Mg4ZnSe5 [R-3m] was studied in PBEsol, where its calculated electronic band gap equals 0.9 eV.
TeAsI [P3m1] was studied in HSE06+D3(BJ), where its calculated electronic band gap equals 1.4 eV.
Within HSE06, K2CdBr3Cl [Cm] is found to have a calculated electronic band gap of 4.2 eV.
MgSbAs [Pna21] was studied in RS-DDH, where its calculated electronic band gap equals 1.2 eV.
CdZnIn4O8 [R3m] (-0.8% biaxial strain in the (0001) plane) was studied in HSE06, where its calculated electronic band gap equals 2.1 eV.
Within DD-RSH-CAM, Sr2BiSbO6 [R-3] (at 4 GPa) is found to have a calculated electronic band gap of 4.2 eV.
Within PBEsol+SOC, CoPt2Ni [P-1] is found to have a calculated electronic band gap of 0.0 eV.
Within optPBE-vdW, MnHgSe2 [R-3m] is found to have a calculated electronic band gap of 0.0 eV.
Within QSGW, zinc-blende CdS [F-43m] (-0.75% uniaxial strain along [111]) is found to have a calculated electronic band gap of 2.6 eV. Measurements on unstrained CdS (zincblende, F-43m) find a band gap of 2.4 eV (300 K, direct).
Within GW (G0W0 from r2SCAN), Cs3TlF4 [R3m] is found to have a calculated electronic band gap of 6.7 eV.
La4Pd2Zn2BC [I4/mmm] (+1.2% uniaxial strain along [100]) was studied in r2SCAN+SOC, where its calculated electronic band gap equals 0.0 eV.
Within r2SCAN+SOC, Pb2CdS2Te [Cm] is found to have a calculated electronic band gap of 0.4 eV.
Y2ZrN3 [I4/mmm] was studied in WC, where its calculated electronic band gap equals 0.0 eV.
HfZrS3Se [Pm] (+2% uniaxial strain along [001]) was studied in DSH, where its calculated electronic band gap equals 1.8 eV.
Within PBEsol, Nb3W5 [I-4m2] is found to have a calculated electronic band gap of 0.0 eV.
Within HSE06, CsCu2BiCl6 [R-3] (-3% uniaxial strain along [0001]) is found to have a calculated electronic band gap of 3.4 eV.
SnGe3Si6 [Imm2] (+3% biaxial strain in the (100) plane, other dimensions held) was studied in HSE06, where its calculated electronic band gap equals 0.6 eV.
NaNbO3 [P4mm] was studied in HSE06, where its calculated electronic band gap equals 3.1 eV. Measurements on NaNbO3 (Pbcm) find a band gap of 3.78 eV (295 K, spectroscopic ellipsometry).
Sr4SiGeO8 [F222] (+0.75% shear strain between [100] and [001]) was studied in HSE06, where its calculated electronic band gap equals 5.3 eV.
V4C [I41/amd] was studied in HSE06, where its calculated electronic band gap equals 0.0 eV.
BaSr4 [R-3m] was studied in r²SCAN, where its calculated electronic band gap equals 0.0 eV.
Ti6Zn2C [P4/mmm] was studied in HSE06, where its calculated electronic band gap equals 0.0 eV.
In6NP4As [R3] was studied in HSE06, where its calculated electronic band gap equals 0.4 eV.
PdPt3 [I4/mmm] was studied in r2SCAN+SOC, where its calculated electronic band gap equals 0.0 eV.